| crystal | symmetry | lab value | functional | result |
|---|---|---|---|---|
| Nb$_2$MoZn | P4/mmm, no. 123 | - | PET-OMat-S (machine-learned potential) | stiffness matrix element C44 50.60 GPa; Voigt-Reuss-Hill Poisson ratio ν$_{VRH}$ 0.339; polycrystalline longitudinal sound velocity 5.300 km/s; transverse acoustic velocity v$_T$ in polycrystalline form 2.618 km/s; θ$_D$ from elastic constants 342.2 K |
| TaVAl$_2$ | P4/mmm, no. 123 | - | PBEsol | stiffness matrix element C44 120.1 GPa; direction-averaged Drude plasma frequency 4.728 eV; free-carrier plasma energy in the ab plane 4.060 eV; ω$_p$ ∥ c 5.840 eV; mean ρ$_0$ × λ over crystal directions 11.44 10⁻¹⁶ Ω m²; bulk resistivity × MFP, basal plane 13.39 10⁻¹⁶ Ω m² |
| CuNi$_4$Zn$_5$ | P4/mmm, no. 123 | - | MACE-MPA-0 (machine-learned potential) | stiffness matrix element C44 98.25 GPa; Voigt-Reuss-Hill Poisson ratio ν$_{VRH}$ 0.334; polycrystalline longitudinal sound velocity 4.933 km/s; transverse acoustic velocity v$_T$ in polycrystalline form 2.462 km/s; θ$_D$ from elastic constants 356.5 K |
| Cd$_4$ZnSTe$_4$ | R3m, no. 160 | - | PET-MAD-S 1.6 (machine-learned potential) | stiffness matrix element C44 12.77 GPa; Voigt-Reuss-Hill Poisson ratio ν$_{VRH}$ 0.338; polycrystalline longitudinal sound velocity 3.370 km/s; transverse acoustic velocity v$_T$ in polycrystalline form 1.667 km/s; θ$_D$ from elastic constants 175.9 K |
| InB$_4$P$_4$Sb | I-4, no. 82 | - | PET-OMAD-S (machine-learned potential) | stiffness matrix element C44 101.7 GPa; Voigt-Reuss-Hill Poisson ratio ν$_{VRH}$ 0.230; H$_V$ (empirical estimate) 12.53 GPa; polycrystalline longitudinal sound velocity 7.224 km/s; transverse acoustic velocity v$_T$ in polycrystalline form 4.277 km/s; θ$_D$ from elastic constants 574.8 K |
| AlLaZnIn$_2$ | I4mm, no. 107 | - | SevenNet-0 (machine-learned potential) | stiffness matrix element C44 10.32 GPa; Voigt-Reuss-Hill Poisson ratio ν$_{VRH}$ 0.407; polycrystalline longitudinal sound velocity 3.245 km/s; transverse acoustic velocity v$_T$ in polycrystalline form 1.285 km/s; θ$_D$ from elastic constants 150.8 K |
| Zr$_2$TiHfN$_4$ | I4/mmm, no. 139 | - | SevenNet-0 (machine-learned potential) | stiffness matrix element C44 67.38 GPa; Voigt-Reuss-Hill Poisson ratio ν$_{VRH}$ 0.336; polycrystalline longitudinal sound velocity 7.012 km/s; transverse acoustic velocity v$_T$ in polycrystalline form 3.485 km/s; θ$_D$ from elastic constants 514.5 K |
| V$_2$Pt$_3$Zn | P4/mmm, no. 123 | - | SevenNet-l3i5 (machine-learned potential) | stiffness matrix element C44 90.78 GPa; Voigt-Reuss-Hill Poisson ratio ν$_{VRH}$ 0.348; polycrystalline longitudinal sound velocity 4.576 km/s; transverse acoustic velocity v$_T$ in polycrystalline form 2.212 km/s; θ$_D$ from elastic constants 304.2 K |
| ordered Mg$_3$Al$_{0.5}$Ga$_{0.5}$ | P4/mmm, no. 123 | - | PET-OMat-S (machine-learned potential) | stiffness matrix element C44 21.88 GPa; Voigt-Reuss-Hill Poisson ratio ν$_{VRH}$ 0.272; polycrystalline longitudinal sound velocity 4.920 km/s; transverse acoustic velocity v$_T$ in polycrystalline form 2.753 km/s; θ$_D$ from elastic constants 331.9 K |
| Hf$_2$Pt$_2$GeSn | R3m, no. 160 | - | PET-MAD-S 1.6 (machine-learned potential) | stiffness matrix element C44 48.58 GPa; Voigt-Reuss-Hill Poisson ratio ν$_{VRH}$ 0.330; polycrystalline longitudinal sound velocity 4.075 km/s; transverse acoustic velocity v$_T$ in polycrystalline form 2.051 km/s; θ$_D$ from elastic constants 251.4 K |
| Nb3TaMo4 | P4/mmm | - | MACE-MPA-0 (machine-learned potential) | stiffness matrix element C44 41.84 GPa; Voigt-Reuss-Hill Poisson ratio ν$_{VRH}$ 0.370; polycrystalline longitudinal sound velocity 5.878 km/s; transverse acoustic velocity v$_T$ in polycrystalline form 2.669 km/s; θ$_D$ from elastic constants 349.0 K |
| GeSn$_{10}$C | P3m1, no. 156 | - | PET-OMat-S (machine-learned potential) | stiffness matrix element C44 17.83 GPa; Voigt-Reuss-Hill Poisson ratio ν$_{VRH}$ 0.301; H$_V$ (empirical estimate) 2.735 GPa; polycrystalline longitudinal sound velocity 3.414 km/s; transverse acoustic velocity v$_T$ in polycrystalline form 1.821 km/s; θ$_D$ from elastic constants 190.3 K |
| chalcopyrite copper gallium sulfide | - | Debye temperature = 356 K (limit T to 0 K) | PBEsol | stiffness matrix element C44 52.41 GPa; maximum phonon frequency at Γ (simulation cell) 355.2 cm-1; Voigt-Reuss-Hill Poisson ratio ν$_{VRH}$ 0.310; polycrystalline longitudinal sound velocity 5.551 km/s; transverse acoustic velocity v$_T$ in polycrystalline form 2.912 km/s; θ$_D$ from elastic constants 368.1 K |
| TiAuIn$_2$ | P4/mmm, no. 123 | - | MACE-MPA-0 (machine-learned potential) | stiffness matrix element C44 42.05 GPa; Voigt-Reuss-Hill Poisson ratio ν$_{VRH}$ 0.320; polycrystalline longitudinal sound velocity 3.690 km/s; transverse acoustic velocity v$_T$ in polycrystalline form 1.900 km/s; θ$_D$ from elastic constants 235.2 K |
| BeCd$_2$Se$_3$ | P3m1, no. 156 | - | PET-OMat-S+D3(BJ) (machine-learned potential) | stiffness matrix element C44 16.50 GPa; Voigt-Reuss-Hill Poisson ratio ν$_{VRH}$ 0.351; polycrystalline longitudinal sound velocity 3.842 km/s; transverse acoustic velocity v$_T$ in polycrystalline form 1.841 km/s; θ$_D$ from elastic constants 212.4 K |
| CsBaSbBr$_6$ | P312, no. 149 | - | PET-OMAD-S (machine-learned potential) | stiffness matrix element C44 3.90 GPa; Voigt-Reuss-Hill Poisson ratio ν$_{VRH}$ 0.360; polycrystalline longitudinal sound velocity 1.790 km/s; transverse acoustic velocity v$_T$ in polycrystalline form 0.838 km/s; θ$_D$ from elastic constants 78.81 K |
| ZrAuCu | I4mm, no. 107 | - | SevenNet-0 (machine-learned potential) | stiffness matrix element C44 26.37 GPa; Voigt-Reuss-Hill Poisson ratio ν$_{VRH}$ 0.438 |
| Zn$_2$SnGeAs$_4$ | I-4, no. 82 | - | PET-OMat-S (machine-learned potential) | stiffness matrix element C44 42.67 GPa; Voigt-Reuss-Hill Poisson ratio ν$_{VRH}$ 0.250; polycrystalline longitudinal sound velocity 4.350 km/s; transverse acoustic velocity v$_T$ in polycrystalline form 2.511 km/s; θ$_D$ from elastic constants 284.1 K |
| Mg$_6$SiO$_8$ | Fm-3m, no. 225 | - | PBEsol | stiffness matrix element C44 125.6 GPa; Voigt-Reuss-Hill Poisson ratio ν$_{VRH}$ 0.200; polycrystalline longitudinal sound velocity 9.282 km/s; transverse acoustic velocity v$_T$ in polycrystalline form 5.683 km/s; θ$_D$ from elastic constants 878.1 K |
| Ti$_4$IrZn$_3$ | P4/mmm, no. 123 | - | PET-OMat-S (machine-learned potential) | stiffness matrix element C44 66.18 GPa; Voigt-Reuss-Hill Poisson ratio ν$_{VRH}$ 0.353; polycrystalline longitudinal sound velocity 4.930 km/s; transverse acoustic velocity v$_T$ in polycrystalline form 2.349 km/s; θ$_D$ from elastic constants 316.2 K |
| Hf$_3$ZrCN$_2$ | I4mm, no. 107 | - | MACE-MPA-0 (machine-learned potential) | stiffness matrix element C44 126.7 GPa; Voigt-Reuss-Hill Poisson ratio ν$_{VRH}$ 0.252; polycrystalline longitudinal sound velocity 5.810 km/s; transverse acoustic velocity v$_T$ in polycrystalline form 3.344 km/s; θ$_D$ from elastic constants 462.6 K |
| fcc iridium | Fm-3m, no. 225 | C44 = 256 GPa (single crystal, 300 K), Poisson's ratio = 0.26 (fcc, 298 K, annealed), longitudinal speed of sound = 5.38 km/s (298 K), transverse speed of sound = 3.14 km/s (cubic, 0 K), Debye temperature = 420 K (calorimetric, fit of specific heat) | r2SCAN | stiffness matrix element C44 275.9 GPa; Voigt-Reuss-Hill Poisson ratio ν$_{VRH}$ 0.241; polycrystalline longitudinal sound velocity 5.582 km/s; transverse acoustic velocity v$_T$ in polycrystalline form 3.260 km/s; θ$_D$ from elastic constants 443.5 K |
| Zr2Pd2AlSb | I-42d | - | PET-OMat-S (machine-learned potential) | stiffness matrix element C44 59.67 GPa; Voigt-Reuss-Hill Poisson ratio ν$_{VRH}$ 0.294; polycrystalline longitudinal sound velocity 5.146 km/s; transverse acoustic velocity v$_T$ in polycrystalline form 2.779 km/s; θ$_D$ from elastic constants 335.5 K |
| SrBi$_2$O$_6$ | P-31m, no. 162 | - | PET-OMAD-S (machine-learned potential) | stiffness matrix element C44 34.37 GPa; Voigt-Reuss-Hill Poisson ratio ν$_{VRH}$ 0.302; polycrystalline longitudinal sound velocity 4.233 km/s; transverse acoustic velocity v$_T$ in polycrystalline form 2.256 km/s; θ$_D$ from elastic constants 298.2 K |